Simulation summary

## Ni11Ir [P-62m]
r2SCAN results
bulk modulus: 228 GPa

## LiNiO2 [C2/c]
r²SCAN+U results
bulk modulus: 137 GPa

## orthorhombic Mn2Si3O8 [P2221, orthorhombic]
r2SCAN results
bulk modulus: 52 GPa

## tetragonal Ti9Co8Sn3C6 [P4/mmm, tetragonal]
r2SCAN results
bulk modulus: 196 GPa

## tetragonal CrSCl [I41/a, tetragonal]
r²SCAN+rVV10 results
bulk modulus: 44 GPa

## cubic PdTl [P213, cubic]
r2SCAN results
bulk modulus: 91 GPa

## monoclinic Mn3CoNi2 [C2/m, monoclinic]
r2SCAN results
bulk modulus: 140 GPa

## CeMnFeB6 [Imm2], no spin
r2SCAN results
bulk modulus: 254 GPa

## rhombohedral BiSb [R-3m, rhombohedral]
r²SCAN+D4 results
bulk modulus: 28 GPa

## tetragonal Fe2IrBe [P4/nmm, tetragonal]
r2SCAN results
bulk modulus: 192 GPa

## orthorhombic Ge3N4 [Imma, orthorhombic]
r2SCAN results
bulk modulus: 241 GPa
experiment: Ge3N4 (Fd-3m): bulk modulus = 295 GPa (powder, high-pressure equation of state)

## tetragonal NbV3Mn6 [P4/mmm, tetragonal]
r2SCAN results
bulk modulus: 103 GPa

## monoclinic SrPbSn [P2/m, monoclinic]
r²SCAN+rVV10 results
bulk modulus: 38 GPa

## orthorhombic ZnAl2Se4 [Imma, orthorhombic]
r2SCAN results
bulk modulus: 77 GPa
experiment: ZnAl2Se4 (defect chalcopyrite, I-4): bulk modulus = 43.7 GPa (second-order Birch-Murnaghan fit, high-pressure X-ray diffraction)

## BaPd2Al2 [I4/mmm]
r2SCAN results
bulk modulus: 50 GPa

## orthorhombic FeRu2 [Cmcm, orthorhombic]
r2SCAN results
bulk modulus: 254 GPa

## tetragonal Ti7CrGa8 [I4/mmm, tetragonal]
r2SCAN results
bulk modulus: 107 GPa

## cubic Li6Ta3Cl13 [Fm-3m, cubic]
r2SCAN results
bulk modulus: 7 GPa

## Mn3P2 [P-3m1]
r2SCAN results
bulk modulus: 62 GPa

## BaTi18N18 [P4/mmm]
r2SCAN results
bulk modulus: 165 GPa

## tetragonal Mn4Co8Ge3P [I4/mmm, tetragonal]
r2SCAN results
bulk modulus: 218 GPa

## monoclinic WO2
r²SCAN+U results
bulk modulus: 238 GPa

## orthorhombic Ag3VO4 [P212121, orthorhombic]
r2SCAN results
bulk modulus: 44 GPa

## Fe5Co6Si4 [P-4m2]
r2SCAN results
bulk modulus: 224 GPa

## orthorhombic WSi2B2 [Aea2, orthorhombic]
r2SCAN results
bulk modulus: 232 GPa

## tetragonal AgHg2InSe4 [I-42m, tetragonal]
r²SCAN+rVV10 results
bulk modulus: 51 GPa

## MnAlSi [P4/nmm]
r2SCAN results
bulk modulus: 135 GPa

## orthorhombic Hf2TaC2N [Immm, orthorhombic]
r2SCAN results
bulk modulus: 286 GPa

## orthorhombic La2FeSn4 [Amm2, orthorhombic]
r2SCAN results
bulk modulus: 59 GPa

## KClO3 [I-43m]
r2SCAN results
bulk modulus: 21 GPa

## Li2Se [I41md]
r2SCAN results
bulk modulus: 23 GPa

## hexagonal CaCO3 [P63/mmc, hexagonal]
r2SCAN results
bulk modulus: 81 GPa
experiment: CaCO3 (calcite, R-3c): bulk modulus = 76.8 GPa (isotropic polycrystal average)